First-principles data

Crystal  Space group  Case  measured  Theory  Remark  Result
ordered Ge₁.₅Si₁.₅N₄  C2  -1.2% biaxial strain in the (010) plane  -  GLLB-SC  -  computed minimum direct energy gap 4.631 eV
LiAlS₂  P3m1  -1.5% biaxial strain in the (0001) plane  -  GGA-PBEsol  -  cell volume per atom 19 Å³ per atom
Hf₇V  P-6m2  on the lattice of Ti7V  -  GGA-PBEsol  -  mean NN distance 2.775 Å; mean distance d_avg of the 12 nearest atoms from the Hf site 2.858 Å
Y₃CF₅  P-62m  at 2 GPa  -  WC  -  computed bandgap energy 1.1 eV
I-AuBr  -  +3% biaxial strain in the (001) plane  unstrained AuBr (I41/amd): volume 27.85 Å³/atom (diffraction)  MACE-MPA-0+D3(BJ) (machine-learned potential)  -  cell volume per atom 30 Å³ per atom
HfGe₃O₈  Pmmm  -  -  GGA-PBEsol  -  computed minimum direct energy gap 1.012 eV
HfVN2  P4/mmm  -  -  MACE-MPA-0 (machine-learned potential)  -  heat of formation -1.4 eV per atom
BAl₃As₄  Amm2  -  -  GLLB-SC  -  computed minimum direct energy gap 0.832 eV
NiO₂  -  two-dimensional crystal  -  GGA-PBEsol  -  unit-cell edge length a 2.784 Å; mean NN distance 1.860 Å; vertical distance between the top and bottom atoms 1.873 Å; shortest Ni–X distance (X in the first shell) 1.860 Å; maximum first-shell bond length around nickel 1.860 Å
MgCd₂O₃  P3m1  -  -  CHGNet 0.3.0 (machine-learned potential)  -  cell volume per atom 16 Å³ per atom
RbCdCl3  P63mc  -  RbCdCl3 (Pnma): formation enthalpy -856.3 kJ/mol (by solution calorimetry)  LDA  -  heat of formation -1.6 eV per atom
K₂PtBr₄  P4/mmm  +2.4% biaxial strain in the (001) plane  -  PET-OMat-S (machine-learned potential)  -  softest optical mode frequency at q = 0 (negative if unstable) 38.14 1/cm
c-HfO₂  -  at 9 GPa  HfO2 (monoclinic, P21/c) at ambient pressure: smallest direct gap 5.61 eV (powder, 300 K, diffuse reflectance)  GW (G₀W₀@PBEsol)  -  computed minimum direct energy gap 5.437 eV
ordered In₀.₇₅Al₀.₂₅N  P3m1  -  -  GGA-PBEsol  -  computed minimum direct energy gap 0.224 eV
Ag2CoSn  Pm  -  -  SevenNet-0 (machine-learned potential)  doubtful: it relaxed to a cell whose proportions differ from the given one's by over 8%  softest optical mode frequency at q = 0 (negative if unstable) 31.90 1/cm
ordered HgS₀.₅Te₀.₅  P3m1  -  -  PET-OMat-S (machine-learned potential)  -  heat of formation -0.1 eV per atom